First-principles data

With WC, we obtain for TiPtNiAl3(010) (Amm2, No. 38) (3.9 Å film) (remark: doubtful: it includes the strain energy of another functional's geometry) a surface formation energy of 1.91 J/m^2.
With DFT (PBEsol), we obtain for Sc2YN3(10-10) (P-3m1, No. 164) (5.6 Å film) a surface formation energy of 3.14 J/m^2.
With PET-OMat-S (machine-learned potential), we obtain for 4H-silicon carbide(10-10) (10.7 Å film, hydrogen-capped) a surface energy referenced to the bulk and molecular H2 of -0.164 J/m^2.
Calculations on InAlO3(10-10) (P6_3/mmc, No. 194) (5.6 Å film) with DFT (LDA) yield a valence band maximum below the vacuum level of 6.37 eV.
With DFT (PBEsol), we obtain for a neutral Zn vacancy (site 3 of 3) in Zn3TeO6 (R3) (40-atom cell) a total spin magnetic moment of the cell of 2 Bohr magnetons and a largest atomic spin magnetic moment of 0.122 Bohr magnetons.
With DFT (LDA), we obtain for WTiNbVO8 (Pm, No. 6) an electronic density of states near the Fermi level (within about 0.4 eV) of 0.503 states/eV per atom, a spin polarisation in the vicinity of the Fermi level of 30.40 % and a largest atomic spin magnetic moment of 1.115 Bohr magnetons.
Experimentally, the (110) surface of InP (F-43m) has an ionisation energy of 5.68 eV (single crystal, (110) face, photoelectric threshold). Calculations on the (110) surface of zinc-blende InP (F-43m) (10.4 Å film) with DFT (PBEsol) yield a valence band maximum below the vacuum level of 5.18 eV.
Calculations on L10 NiPt(110) (5.8 Å film) with DFT (PBE) (remark: doubtful) yield a total magnetic moment per atom of 0.59 μ_B/atom.
Calculations on ZnSnPAs(11-20) (R3m, No. 160) (4.1 Å film) with DFT (PBE) yield a valence band maximum below the vacuum level of 5.31 eV.
Calculations on Sr2PH(11-20) (P3m1, No. 156) (4.4 Å film) with hybrid DFT (HSE06) yield a valence band maximum below the vacuum level of 3.52 eV.
Calculations on W3NbS7Se (P3m1) with r2SCAN+D3(BJ) yield a unit cell dimension a of 3.223 Å and a unit-cell edge length c of 24.79 Å.
Calculations on a neutral P vacancy defect (Vac_P) (next to 2 Al and 2 Ga) in ordered Ga0.8Al0.2P (Imm2, No. 44) (30-atom cell) with DFT (LDA) (remark: doubtful) yield a total spin magnetic moment of the cell of 0.078 Bohr magnetons and a largest atomic spin magnetic moment of 0.018 Bohr magnetons.
Calculations on Zr4CN3(11-20) (R-3m, No. 166) (4.9 Å film) with DFT (PBE) yield an avg. NN distance r_NN of 2.218 Å, a distance between the top and bottom atomic planes of the slab of 3.341 Å and a minimum nearest-neighbour distance of 2.166 Å.
Calculations on a P atom occupying a Te lattice site (P_Te) (site 3 of 6) in Hg6ZnSeTe6 (R3m, No. 160) (16.7% P) with DFT (PBE) (remark: doubtful) yield a unit-cell edge length c of 79.42 Å.
With DFT (LDA), we obtain for IrCoGeSi(001) (P2_1, No. 4) (9.6 Å film) an electronic density of states near the Fermi level (within about 0.2 eV) of 0.764 states/eV per atom.
Calculations on a neutral Zr vacancy in ZrO2 (P42/nmc) (48-atom cell, Zr-rich) with DFT (r2SCAN) yield a defect formation energy of 17.02 eV.
Calculations on LaPd2Sb2(100) (P4/nmm, No. 129) (7.0 Å film) with DFT (LDA) yield an E_vac − E_F of 4.35 eV.
Calculations on MgAl4(001) (C2/m, No. 12) (6.2 Å film) with DFT (PBEsol) yield an avg. NN distance r_NN of 2.863 Å, a distance between the top and bottom atomic planes of the slab of 5.072 Å and a minimum nearest-neighbour distance of 2.861 Å.
In the lab, MgSiN2 (Pna21) shows a band gap of 5.6 eV (X-ray emission and absorption). Calculations on MgSiN2 (magnesium silicon nitride) (P3m1, No. 156) with HSE06+D3(BJ) yield a computed band gap of 2.74 eV.
Experimentally, ZrSi2 (Cmcm) has a volume of 16.79 Å³/atom (diffraction). Calculations on ZrSi2 (zirconium disilicide) (Cmcm, No. 63) with DFT (PBE) yield a V/N of 16.8 Å3/atom.
With DFT (PBEsol), we obtain for double perovskite LiSr2ReO6(100) (I4/m, No. 87) (8.3 Å film) an avg. NN distance r_NN of 1.947 Å, a distance between the top and bottom atomic planes of the slab of 8.057 Å and a minimum nearest-neighbour distance of 1.763 Å.
Calculations on a (111) slab of cubic diamond (carbon) (4.1 Å film, hydrogen-capped) with DFT (r2SCAN) yield a surface energy referenced to the bulk and molecular H2 of -0.939 J/m^2.
Experimentally, HfO2 (phase not stated) has an electron affinity of 2.7 eV. With RPBE, we obtain for the (001) surface of monoclinic HfO2 (P21/c) (5.2 Å film) an electron affinity of 2.40 eV.
Calculations on Ba2SnPbS4 (P21) with DFT (PBEsol) (remark: doubtful: it includes the strain energy of another functional's geometry) yield an enthalpy of mixing ΔH_mix from the P21/c end members BaSnS2 and BaPbS2 of 1.711 meV/atom.
As measured, FeAs2 (Pnnm) has a volume of 15.19 Å³/atom (diffraction). With DFT (LDA), we obtain for FeAs2 (Pnnm) a V/N of 14.4 Å3/atom.
Calculations on Bi substituting for Sn in rock-salt SnP (Fm-3m) (1 in 16) with DFT (PBEsol) (remark: doubtful) yield a ΔE_sub of 0.36 eV.
Calculations on a sheet of HfZrS4 (C2/m) (2 layers) with HSE06@PBE yield a valence band maximum below the vacuum level of 6.89 eV.
With DFT (PBEsol), we obtain for Br substituting for Te in InTe (I4/mcm) (1 in 16) a computed HOMO-LUMO gap of 0.000 eV.
Calculations on wurtzite AlP (P63mc) with vdW-DF2 yield a V/N of 22.2 Å3/atom.
With HSE06@PBE, we obtain for BiSbSe3 (Pnma) a computed minimum direct energy gap of 1.349 eV.
Calculations on MnBi2Te4 (R-3m, No. 166) with SCAN yield a total magnetic moment per atom of 0.71 μ_B/atom.
Calculations on NaAgCo2O4 (P-1) with DFT (r2SCAN) (remark: doubtful) yield a hole conductivity effective mass (directional harmonic mean) of 3.873 mₑ.